First-principles data

CuAlCOCl4 in P-1, no. 2 (uniaxial [100] strain of -0.5%) was studied in ωB97X (remark: doubtful: the cell may not be fully relaxed), where its calculated lowest direct band-gap energy E_dir equals 10.83 eV. RuZn2Ga in P6_3/mmc, no. 194 was studied in r2SCAN+SOC, where its enthalpy of formation equals -0.12 eV atom⁻¹. gadolinium sulfofluoride in P4/nmm, no. 129 was studied in r²SCAN, where its V/N equals 16.8 A^3/atom. In the lab, GdSF (P4/nmm) shows a volume of 16.75 Å³/atom (diffraction). ScTl2InCl6 in R3 was studied in MACE-MPA-0 (machine-learned potential), where its enthalpy of formation equals -1.56 eV atom⁻¹. AuGaTe2 in I-42d, no. 122 was studied in PET-MAD-S 1.6 (machine-learned potential), where its V/N equals 30.0 A^3/atom. Within r²SCAN, ordered PdIn0.5Al0.5 in Fm-3m, no. 225 is found to have a density of states within about 0.2 eV of the Fermi energy of 0.302 states/eV per atom, a Fermi-surface average of vF of 11.35 10⁵ m/s, a direction-averaged ωp of 8.231 eV and a direction-averaged ρλ of 8.579 10⁻¹⁶ Ω m². Cd2Be2S3Se in R3m was studied in PBEsol, where its B0 equals 69 GPa. CoNi3Pd2 in P2/m, no. 10 was studied in HSE06 (remark: doubtful), where its lowest Γ-point phonon frequency excluding acoustic modes (imaginary reported as negative) equals 74.83 cm^-1. Li2ZnSnS2Se2 in C2, no. 5 was studied in r²SCAN, where its V/N equals 22.7 A^3/atom. Ta2Si3C5 in P3m1, no. 156 was studied in LDA (remark: doubtful: it includes the strain energy of another functional's geometry), where its enthalpy of formation equals 0.05 eV atom⁻¹. Within HSE06, Mg3VO4 in P2/c, no. 13 ((100) plane strained biaxially by -3.6%, remaining dimensions unchanged) is found to have a calculated energy band gap of 3.88 eV. Within LDA, Ti3TaGa2C2 in P3m1, no. 156 is found to have a density of states within about 0.2 eV of the Fermi energy of 0.375 states/eV per atom. β-mercury(II) sulfide in F-43m, no. 216 ((001) plane strained biaxially by +3%, remaining dimensions unchanged) was studied in WC (remark: doubtful: the pseudopotential, basis or grid may have caused an error), where its lowest Γ-point phonon frequency excluding acoustic modes (imaginary reported as negative) equals 179.4 cm^-1. Within r2SCAN+D3(BJ)-ATM, Cs4AuCuAs2 in C2/m, no. 12 (remark: without LO-TO splitting) is found to have an ω_max(Γ) of 266 cm^-1. chalcopyrite copper indium selenide was studied in HSE06, where its calculated lowest direct band-gap energy E_dir equals 0.759 eV. When it is measured, the band gap is 1.04 eV (298 K). Zn3Al2S5Se in R3, no. 146 was studied in MACE-MPA-0 (machine-learned potential), where its elastic tensor component C44 equals 23.49 GPa, its Poisson's ratio from the Hill-averaged bulk and shear moduli equals 0.281, its longitudinal sound velocity vl (polycrystalline) equals 4.999 km s⁻¹, its transverse acoustic velocity vT in polycrystalline form equals 2.761 km s⁻¹ and its ΘD (elastic) equals 327.1 K. Within PET-MAD-S 1.6 (machine-learned potential), Al4PBiSb2 in R3m, no. 160 is found to have an enthalpy of formation of -0.24 eV atom⁻¹. ReGe in P2_13, no. 198 was studied in MS1, where its density of states within about 0.2 eV of the Fermi energy equals 0.691 states/eV per atom. SrPtAs in P-6m2, no. 187 was studied in WC, where its density of states within about 0.2 eV of the Fermi energy equals 0.497 states/eV per atom and its Fermi-surface average of vF equals 5.834 10⁵ m/s. Within HISS, In3Au3AlAs7 in R3m, no. 160 is found to have a calculated energy band gap of 0.00 eV. InGa2AlAs4 in Amm2, no. 38 was studied in r²SCAN, where its lowest Γ-point phonon frequency excluding acoustic modes (imaginary reported as negative) equals 50.62 cm^-1. Within HSE06, Ga2AlN2As in P3m1, no. 156 is found to have a V/N of 14.3 A^3/atom. pyrite-type SiN2 (uniaxial strain ∥ [110]: +1.5%, transverse dimensions constant) was studied in PBEsol, where its E(ε) − E(0) equals 4.074 meV per atom and its axial stress under uniaxial loading (tensile positive) equals 11.73 GPa. GaSiO3 in P-31m, no. 162 was studied in PBEsol+D3(BJ), where its electron effective mass m* equals 0.38 m₀.